r2SCAN+rVV10 gives SrCuInS₃ (space group Cmcm) a magnetic moment of 0.00 μB/atom.

DFT (PBEsol) predicts that Ta₂VPt (space group Ama2) has a computed band gap of 0.00 eV.

r2SCAN meta-GGA gives Eu₂CdAs₂ (space group Cmc2₁) a volume of 27.3 Å³/atom. In experiments on Eu2CdAs2 (Cmc21), the volume is 28.06 Å³/atom (150 K, diffraction).

r2SCAN+U predicts that Tl3Mo2F9 (space group R3m) has a volume of 17.9 Å³/atom.

r2SCAN meta-GGA predicts that TiMnGa (space group Imma) has a largest atomic moment of 2.99 μB, a magnetisation of 0.43 T and a size of the spin polarisation at Fermi level of 38 %.

r2SCAN meta-GGA predicts that LiNi7 (space group Fm-3m) has a density of 8.29 g/cm³, an energy above competing phases of 1 meV/atom, a cohesive energy of 4.27 eV/atom and a states at Fermi level of 0.89 per eV per atom.

r2SCAN meta-GGA gives Cd₂AuScTe₄ (space group P-3m1) a magnetic moment of 0.00 μB/atom.

r2SCAN meta-GGA predicts that GdNbVN₄ (space group Cmc2₁) has a volume of 11.3 Å³/atom.

r2SCANh predicts that LuAsO₄ (space group I4₁/amd) has a computed least direct gap of 5.80 eV, a density of 6.94 g/cm³ and an energy above competing phases of -225 meV/atom.

r2SCAN meta-GGA gives Ca₂UF₇ (space group Immm) a formation energy of -4.05 eV/atom.

r2SCAN+rVV10 gives Ag₃BO₃ (space group R32) a density of 6.97 g/cm³, an energy above competing phases of 62 meV/atom, a cohesive energy of 4.46 eV/atom and a states at Fermi level of 0.17 per eV per atom.

r2SCAN meta-GGA predicts that Pd₂GaSn (space group Pmn2₁) has a magnetic moment of 0.00 μB/atom.

r2SCAN+rVV10 gives Li₃BO₃ (space group P2₁/c) a bulk modulus of 83 GPa.

DFT (PBE) predicts that Y₂Hf₄O₁₁ (space group P-1) has a volume of 12.4 Å³/atom.

r2SCAN meta-GGA gives MgCoRh₂ (space group Fm-3m) a density of 8.72 g/cm³, an energy above competing phases of 44 meV/atom, a cohesive energy of 4.54 eV/atom and a states at Fermi level of 0.95 per eV per atom.

HSE06 hybrid DFT predicts that TlPbF₃ (space group R3c) has a computed band gap of 4.68 eV.